DFT (PBEsol) run on ordered Ba0.5Sr0.5Pb2Te3 in C2/m finished: theoretical band gap = 1.22 eV
HISS+SOC run on BaPtSn3 in I4mm, in the unit cell of BaPtGe3 finished: theoretical band gap = 0.00 eV
hybrid DFT (HSE06) run on Ti2Sn2Te3SSe4 in P1, +2.4% shear strain between [010] and [001] finished: theoretical band gap = 0.93 eV
DFT (r2SCAN) run on TiTaCo2Si2 in Amm2, -3.6% biaxial strain in the (010) plane, other dimensions held finished: theoretical band gap = 0.00 eV
DD-r2SCANH+SOC run on Ag3GaIn2O6 in C2/m finished: theoretical band gap = 2.25 eV
hybrid DFT (HSE06) run on Al4BGaN6 in Cm finished: theoretical band gap = 5.05 eV
DD-r2SCANH run on ordered Mg0.5Zn0.5Te in R3m, biaxially strained by +1.5% in the (0001) plane finished: theoretical band gap = 2.40 eV
hybrid DFT (HSE06) run on PbS2Zn in Pmn21 finished: theoretical band gap = 1.07 eV
DFT (r2SCAN) run on AgPdZr4 in P4/mmm finished: theoretical band gap = 0.00 eV
DFT (PBEsol) run on Cu2W in I4/mmm finished: theoretical band gap = 0.00 eV
r2SCAN+D3(BJ) run on ordered Cd0.125Hg0.5Zn0.375S in R3m finished: theoretical band gap = 0.56 eV
GW (G₀W₀@r2SCAN) run on C2H3AgClN in P21/m, external pressure of 4.5 GPa finished: theoretical band gap = 5.06 eV
DFT (PBEsol) run on Sn3GeO8 in P-4m2, at 5 GPa finished: theoretical band gap = 1.19 eV
hybrid DFT (HSE06) run on AsGaRu2Sr in I4mm finished: theoretical band gap = 0.00 eV
B3LYP run on AlAs6Ga4In in P3m1 finished: theoretical band gap = 1.29 eV
RS-DDH run on Bi2GeSe4 in R-3m finished: theoretical band gap = 0.67 eV
PBE0 run on CuP3Si2 in Imm2 finished: theoretical band gap = 1.01 eV
HSE06+D3(BJ) run on α-platinum dioxide in P63mc, biaxially strained by -2% in the (0001) plane finished: theoretical band gap = 3.22 eV; vs measured: PtO2 (P-3m1): band gap 1.8 eV (nanostructure, quoted from Jin et al.)
hybrid DFT (HSE06) run on Nb4SnC2P in P-6m2, on the lattice of Nb4GaC2P finished: theoretical band gap = 0.00 eV
B3PW91 run on ordered PdSi0.5Ge0.5S3 in Cm finished: theoretical band gap = 2.61 eV
DFT (LDA) run on AlFe4Si2V in R-3m, biaxially strained by -1.5% in the (10-10) plane finished: theoretical band gap = 0.20 eV
DD-RSH-CAM run on ordered Mg0.75Cd0.25O in Pmmm, +1.5% axial strain in the [100] direction finished: theoretical band gap = 4.96 eV
DFT (r2SCAN) run on HfTiSe2Te2 in P3m1, +1% biaxial strain in the (0001) plane finished: theoretical band gap = 0.00 eV
MS2 run on BaRuCdH6 in Cm finished: theoretical band gap = 1.22 eV